Simulation summary

Calculations on Mg2Hg2STe3 (space group Pmm2) with PBEsol yield a volume of 31 Å³ per atom. Experiment gives Ce2O3 (phase not stated) a work function of 3.21 eV (1700 K, effective work function, thermionic emission). With PBEsol, we obtain for the (0001) surface plane of A-type cerium sesquioxide (11.9 Å thin film) a work function of 2.6 eV. With AM05, we obtain for substitutional Sn on the Ga site in a sheet of GaTeCl (on 1 of 12 sublattice sites) a net spin moment of the cell of 1 μB and a largest spin moment on one atom of 0.273 μB. As measured, BiAsO4 (P21/c) has b = 7.159 Å (on the paper's own axes). Calculations on bismuth(III) arsenate (space group P2₁/c) with r2SCAN yield a lattice constant a of 6.761 Å, a lattice constant b of 7.205 Å and a lattice constant c of 8.313 Å.